Calculated properties

r²SCAN+rVV10 predicts that CaBe2Ge2-type LaNi2As2 has a theoretical band gap of 0.00 eV.

revPBE+D3(BJ) predicts that ordered InP0.5Sb0.5 (11-20) (#156) (4.4 Å thin film) (remark: doubtful: it includes the strain energy of another functional's geometry) has a surface energy of 0.56 J/m².

Measurements on bulk Bi2Te2Se (kawazulite, rhombohedral tetradymite-type, R-3m) find a band gap of 0.3 eV (single crystal, 295 K, infrared reflectance with Kramers-Kronig analysis). revPBE+D3 gives a 2D sheet of Bi2Te2Se (#166) (2 ML) a theoretical smallest direct gap of 0.610 eV.

mBJ gives InGa3Al4P6As2 (#8) a hole mass (harmonic mean over directions) of 0.331 m_e.

GGA-PBEsol gives the (110) surface of antifluorite Li2S (Fm-3m) (6.1 Å film) an ionization potential of 5.32 eV.

GGA-PBEsol predicts that LuHf2Zr (#187) has a density of states within about 0.4 eV of the Fermi level of 0.941 states/eV per atom.

GGA-PBEsol predicts that InGaS3 (#9) has an elastic Debye temperature of 237.1 K.

SevenNet-l3i5 (machine-learned potential) predicts that CoAl4 (10-11) (#166) (9.8 Å thin film) has a surface energy of 0.97 J/m².

SevenNet-0 (machine-learned potential) predicts that the (100) surface of LaScSi (I4/mmm) (6.5 Å film) has a surface energy of 1.02 J/m².

GGA-PBE predicts that Ag substituting for Au in η-AuSn4 (Ccce) (25% Ag) has a density of states within about 0.4 eV of the Fermi level of 0.428 states/eV per atom.

PET-OMat-S (machine-learned potential) predicts that Ni4AgCuSb2 (#123) has a volume of 14.2 Å³ per atom.

r²SCAN predicts that neutral V_{Y} in ThCr2Si2-type YIr2Si2 (periodic cell with 25 atoms) has a density of states within about 0.4 eV of the Fermi level of 0.313 states/eV per atom.

GGA-PBEsol predicts that ordered In0.5Ga0.5Sb (#8) ((11-20) biaxial strain ε = +2% (a {110} plane of the underlying cubic structure)) has a lattice constant a of 7.889 Å, a lattice constant b of 4.409 Å and a lattice constant c of 7.911 Å.

GGA-PBE predicts that neutral V_{O} (site 3 of 4) in CdCu3O4 (#156) (periodic cell with 32 atoms) has a mean outward shift of the defect site's first shell of neighbours of 0.377 Å and a largest shift of a host atom of 0.391 Å.

GGA-PBEsol gives neutral C_{i} in MnGa4 (#229) (periodic cell with 30 atoms) a largest shift of a host atom of 0.132 Å.

GGA-PBE gives neutral Bi_{Ge} in a sheet of GeBi2Te4 (+1% in-plane biaxial strain, 28-atom supercell) (remark: doubtful) a work function of 4.42 eV.